Computed values

At the PBEsol level, Sn2Cu3Ag3 (Pm) (uniaxial strain ∥ [001]: -0.8%) shows a cell volume per atom of 16.1 A^3/atom. At the PBE level, Ni4Pt2FeMn (C2/m) (uniaxial strain ∥ [001]: +2.25%) shows a cell volume per atom of 12.8 A^3/atom. At the PBEsol level, MnCu3KS4 (P-43m) (biaxially strained by -0.75% in the (001) plane) shows a cell volume per atom of 20.4 A^3/atom. At the r2SCAN+SOC level, ThSi2 (I41/amd) shows a cell volume per atom of 20.5 A^3/atom. Measurements on it find a volume of 20.35 Å³/atom (diffraction). According to MACE-MPA-0 (machine-learned potential), HfN (P-6m2) has a cell volume per atom of 11.9 A^3/atom. When HfN (Fm-3m) is measured, the volume is 11.53 Å³/atom (diffraction). According to PET-OMAD-S (machine-learned potential), ZnCd3Te4 (P3m1) has a cell volume per atom of 32.7 A^3/atom. According to PBEsol, Ni3Ag3Sn2 (Amm2) (-3% biaxial strain in the (001) plane) has a cell volume per atom of 15.2 A^3/atom. At the PBE level, NiFeCr6 (Pm-3) shows a cell volume per atom of 11.4 A^3/atom. According to r2SCAN+D3(BJ), gamma-GaSe (R3m) (biaxially strained by +2.4% in the (0001) plane) has a cell volume per atom of 25.2 A^3/atom. Experiment gives unstrained GaSe (P63/mmc) a volume of 24.24 Å³/atom (diffraction). According to revPBE, HfO2 (P42/nmc) (+3% biaxial strain in the (110) plane) has a cell volume per atom of 12.1 A^3/atom. As measured, unstrained HfO2 (P21/c) has a volume of 11.53 Å³/atom (diffraction). At the WC level, Ge3Hf3N8 (Pm) shows a cell volume per atom of 14.3 A^3/atom. At the PBEsol level, Co8Ta3Ti (P-4m2) shows a cell volume per atom of 12.1 A^3/atom. According to PET-OMat-S (machine-learned potential), Mn3SO6 (R3) has a cell volume per atom of 10.5 A^3/atom. According to SevenNet-0 (machine-learned potential), Ga2MnSe4 (I-42m) (biaxially strained by -2.4% in the (001) plane) has a cell volume per atom of 25.0 A^3/atom. As measured, unstrained Ga2MnSe4 (I-4) has a volume of 24.76 Å³/atom (diffraction). According to TPSS, TiNbWN3 (Imm2) has a cell volume per atom of 10.3 A^3/atom. According to PBE, Zr3Si3N8 (R3) (+1% uniaxial strain along [0001]) has a cell volume per atom of 12.1 A^3/atom. According to PET-MAD-S 1.6 (machine-learned potential), InAlSc8N10 (P2/m) (biaxially strained by +3% in the (001) plane) has a cell volume per atom of 11.6 A^3/atom. At the rev-vdW-DF2 level, Bi2Pt2Te5 (P-3m1) shows a cell volume per atom of 27.5 A^3/atom. At the PBEsol level, NbTaHfN3 (P3m1) shows a cell volume per atom of 10.8 A^3/atom. According to MACE-MPA-0 (machine-learned potential), Re2YSiC (Cmcm) (under an applied pressure of 2 GPa) has a cell volume per atom of 15.5 A^3/atom. At the PBE+U level, CuAuO (Cmme) shows a cell volume per atom of 16.0 A^3/atom. At the r²SCAN level, Hf4N3 (I4/mmm) (biaxially strained by +0.5% in the (001) plane) shows a cell volume per atom of 13.3 A^3/atom. According to PET-MAD-S 1.6 (machine-learned potential), geversite (PtSb2) has a cell volume per atom of 23.1 A^3/atom. In the lab, it shows a volume of 22.28 Å³/atom (diffraction). According to PBE+D3(BJ), Sn3Se4Te2 (P-3m1) (biaxially strained by -2% in the (0001) plane) has a cell volume per atom of 26.4 A^3/atom. At the PBE+D3(BJ) level, calcite LuBO3 (R-3c) (+1% biaxial strain in the (0001) plane) shows a cell volume per atom of 11.5 A^3/atom. In the lab, unstrained LuBO3 (R-3c) shows a volume of 11.31 Å³/atom (diffraction). At the MACE-MPA-0 (machine-learned potential) level, Ni3Co5Fe8 (P2/m) (biaxially strained by +0.8% in the (001) plane) (remark: doubtful: it relaxed to a cell whose proportions differ from the given one's by over 8%) shows a cell volume per atom of 11.8 A^3/atom. At the LDA level, GaS (R-3m) shows a cell volume per atom of 20.8 A^3/atom. In experiments on GaS (P63/mmc), the volume is 21.57 Å³/atom (diffraction). According to TPSS, VLaO3 (Pm-3m) (remark: not the ground state; doubtful) has a cell volume per atom of 11.9 A^3/atom. Measurements on it find a volume of 11.96 Å³/atom (diffraction). At the PBEsol level, AgAsS2 (R-3) (biaxially strained by +2% in the (0001) plane) shows a cell volume per atom of 20.6 A^3/atom. In experiments on unstrained AgAsS2 (R-3), the volume is 21.44 Å³/atom (diffraction). According to SevenNet-l3i5 (machine-learned potential), Sr2HfRuO6 (P4/mmm) (-1.5% biaxial strain in the (110) plane) has a cell volume per atom of 13.1 A^3/atom. At the rev-vdW-DF2 level, WTaSe3Te (P3m1) (uniaxial strain ∥ [1-100]: -1%) shows a cell volume per atom of 22.4 A^3/atom. At the r2SCAN+rVV10 level, B2NP (C2/m) shows a cell volume per atom of 12.4 A^3/atom.